| Compound | Symmetry | Case | Functional | Volume [Å³/atom] | measured |
|---|---|---|---|---|---|
| Ti2Ir6B | Fm-3m, cubic | - | GGA-PBEsol | 13.6 | - |
| Nb2RuTi3 | P63/mmc | - | r²SCAN | 16.7 | - |
| TiSiO4 | I4_1/a, tetragonal | uniaxial strain ∥ [110]: +3% | GGA-PBEsol | 8.9 | - |
| C10H16N2O2 | P-1, triclinic | at 1 GPa | rVV10 | 7.6 | C10H16N2O2 (P-1) at ambient pressure: volume = 8.25 Å³/atom (150 K, diffraction) |
| ordered Mg0.5Zn0.25Hg0.25Se | Cm, monoclinic | uniaxial strain ∥ [100]: -2% | GGA-PBEsol | 25.6 | - |
| ordered In0.5Ga0.25Al0.25P | P3m1, trigonal | - | GFN1-xTB (tight binding) | 23.9 | - |
| Sr4Si3O10 | I4/mmm, tetragonal | - | SevenNet-0 (machine-learned potential) | 11.0 | - |
| ordered Mg0.25Hg0.75Se | Pc, monoclinic | uniaxial strain ∥ [001]: -1% | r²SCAN | 28.7 | - |
| W3ZrS7Te | P3m1, trigonal | - | r2SCAN+D3(BJ) | 19.8 | - |
| La4Ag2CdGa | R-3m, rhombohedral | - | PET-OMat-S (machine-learned potential) | 28.5 | - |
| Al2B2PAs3 | Cm, monoclinic | - | PET-OMat-S (machine-learned potential) | 17.9 | - |
| VSe2 | R3m, rhombohedral | at 0.5 GPa | rev-vdW-DF2 | 19.6 | - |